compound	space group	system	theory	remark	result	experimental value
monoclinic GdBO3	No. 4	-	r2SCAN+rVV10	the magnetic order is undecided	maximum on-site magnetic moment 6.86 Bohr magnetons; saturation magnetic polarisation Js 1.40 T; energetic preference for ferromagnetism over the lowest-lying alternative ordering 0.0 meV per magnetic atom	GdBO3 (C2/c): saturation moment per atom 1.32 μB (powder, 2 K, magnetisation saturated in 9 T)
rhombohedral CaSnN2	No. 166	-	r2SCAN+rVV10	-	net magnetization 0.00 μB/atom	-
zircon-type LaVO4	-	-	DFT-PBE	-	calculated density 4.54 g cm⁻³; formation energy ΔEcp relative to the most competing phases -212 meV per atom; cohesive energy Ec 6.74 eV/atom	-
hexagonal Lu3CuSiS7	No. 173	-	DFT-PBEsol	-	calculated density 6.28 g cm⁻³	-
cubic Li4PbO4	No. 215	-	DFT-r2SCAN	-	calculated Eg 1.98 eV	-
cubic NiSi3P4	No. 215	-	DFT-r2SCAN	-	calculated density 3.20 g cm⁻³; formation energy ΔEcp relative to the most competing phases 17 meV per atom; cohesive energy Ec 4.31 eV/atom	-
monoclinic KRe3O2N4	No. 8	-	r2SCAN+rVV10	-	V/N 14.1 A^3/atom	-
monoclinic Y3Pd2	No. 12	-	DFT-r2SCAN	-	calculated Eg 0.00 eV	-
tetragonal Mn2B	-	-	DFT-r2SCAN	-	maximum on-site magnetic moment 2.62 Bohr magnetons; saturation magnetic polarisation Js 0.03 T; absolute spin polarisation at the Fermi level 39 %; energetic preference for ferromagnetism over the lowest-lying alternative ordering -277 meV per magnetic atom	-
ZnMnO2	Pmn21	-	r2SCAN+U	-	maximum on-site magnetic moment 4.00 Bohr magnetons; saturation magnetic polarisation Js 0.00 T; energetic preference for ferromagnetism over the lowest-lying alternative ordering -84 meV per magnetic atom	-
monoclinic Mn5WTe8	No. 5	-	r2SCAN+rVV10	the magnetic order is undecided	maximum on-site magnetic moment 4.29 Bohr magnetons; saturation magnetic polarisation Js 0.39 T; absolute spin polarisation at the Fermi level 100 %; energetic preference for ferromagnetism over the lowest-lying alternative ordering -20 meV per magnetic atom	-
orthorhombic K2NiPt2S4	No. 69	-	DD-r2SCANH with spin-orbit coupling	-	calculated Eg 2.07 eV	-
rhombohedral NaZn4As3	No. 166	-	DFT-HSE06	-	calculated Eg 0.73 eV	-
tetragonal CaAu2	No. 139	no spin	DFT-r2SCAN	-	V/N 21.4 A^3/atom	CaAu2 (Imma): volume 21.88 Å³/atom (diffraction)
CuMgF4	I41md	-	DFT-r2SCAN	-	heat of formation -2.81 eV/atom	-
tetragonal Be2NI	No. 113	-	DFT-HSE06	-	calculated minimum vertical gap between the valence and conduction bands 2.02 eV	-
orthorhombic SrCdO2	No. 65	-	DFT-HSE06	-	net magnetization 0.00 μB/atom	-
ellisite (Tl3AsS3)	R3m	-	rev-vdW-DF2	-	net magnetization 0.00 μB/atom	-
monoclinic Co2Ta4O13	No. 12	-	r2SCAN+U	-	net magnetization 0.00 μB/atom	-
orthorhombic Mn2SiO4	No. 70	-	r2SCAN+U	-	calculated density 4.25 g cm⁻³; formation energy ΔEcp relative to the most competing phases 16 meV per atom	Mn2SiO4 (tephroite, Pnma): density 4.043 g/cm³
orthorhombic CaPtIn	No. 62	-	DFT-r2SCAN	-	V/N 22.4 A^3/atom	volume 22.16 Å³/atom (diffraction)
PON	C2	-	r2SCAN+rVV10	-	heat of formation -1.28 eV/atom	PON (alloy, I-42d): formation enthalpy -371.7 kJ/mol, or -1.284 eV/atom (298 K, high-temperature solution calorimetry in sodium molybdate melt)
monoclinic Na2SiSe3	No. 12	-	DFT-HSE06	-	calculated Eg 2.73 eV	-
Hf3Os3Si2As	P-6	-	DFT-r2SCAN	-	calculated density 14.46 g cm⁻³; formation energy ΔEcp relative to the most competing phases 6 meV per atom; cohesive energy Ec 7.04 eV/atom; density of states at the Fermi level 0.30 per eV per atom	-